| formula | symmetry | system | experiment | functional | result |
|---|---|---|---|---|---|
| mullite-type Bi$_{2}$Fe$_{4}$O$_{9}$ | - | - | ordered moment 3.52 μB (single crystal, for Fe, 15 K, single-crystal neutron diffraction) | HSE06 | max. atomic moment 3.99 μB; μ_0M_s 0.00 T; energy change from FM to the most stable non-FM ordering -186 meV per magnetic atom |
| Mg$_{3}$HgO$_{4}$ | No. 31 | - | - | r²SCAN | ρ$_{calc}$ 5.36 g/cm3; signed distance to the hull of all other phases (positive above) 128 meV/atom; cohesive energy E$_{c}$ 4.32 eV per atom |
| Pb$_{3}$SiO$_{5}$ | No. 4 | - | - | DD-r²SCANH with spin-orbit coupling | DD-r²SCANH direct–fundamental gap difference E$_{g}$,dir − E$_{g}$ 0.11 eV |
| FePO$_{4}$·H$_{2}$O | No. 15 | - | - | r²SCAN+U | heat of formation -1.85 eV per atom |
| Y$_{3}$AlS$_{6}$ | No. 36 | - | - | G₀W₀@r²SCAN | calculated E$_{g}$ (G0W0) 3.71 eV |
| MgZnS$_{2}$(320) slab | No. 33 | - | - | r²SCAN+rVV10 | γ$_{surf}$ 0.68 J/m2 |
| Ni$_{4}$Au$_{2}$Si$_{7}$(51$\bar{3}$) slab | No. 12 | no spin | - | r²SCAN | E$_{vac}$ − E$_{F}$ 4.90 eV |
| Li$_{2}$Tl$_{2}$GeTe$_{4}$ | No. 42 | - | - | r²SCAN+rVV10 | ρ$_{calc}$ 6.39 g/cm3; signed distance to the hull of all other phases (positive above) 21 meV/atom; cohesive energy E$_{c}$ 2.98 eV per atom |
| Sc$_{3}$Fe$_{7}$B$_{2}$ | No. 166 | - | - | r²SCAN | bulk elastic modulus 146 GPa |
| CaRh$_{3}$B$_{2}$(20$\bar{2}$1) slab | No. 191 | - | - | the study of adsorption in HSE06+D4 (starting from r²SCAN's structures) | adsorption energy E$_{ads}$ of CO calculated using HSE06 with the D4 dispersion correction -2.18 eV |
| Sn$_{15}$CH$_{64}$ | No. 1 | - | - | HSE06 | calculated band gap including spin-orbit coupling 6.12 eV |
| CdBe$_{2}$Se$_{3}$ | No. 43 | point defect Na$_{Cd}$ | - | the study of a defect (r²SCAN, against HSE06's band edges, with one trapped carrier's self-interaction removed) | formation energy of the defect with the Fermi level at mid-gap, under growth conditions that favour it 0.02 eV; E$_{form}$ (lowest-energy defect site, midgap E$_{F}$, growth conditions favouring the defect) 0.02 eV |
| Li$_{7}$Mn$_{16}$O$_{32}$ | No. 1 | - | - | r²SCAN+U | total magnetic moment per atom 0.00 μB per atom |
| NbBO4 | I41/amd | - | - | PBEsol | calculated minimum direct band gap 2.78 eV |
| NbPtGe(112) slab | No. 62 | - | - | r²SCAN | E$_{vac}$ − E$_{F}$ 4.78 eV |
| La$_{2}$PdCu$_{5}$(132) slab | No. 63 | - | - | r²SCAN | γ$_{surf}$ 1.07 J/m2 |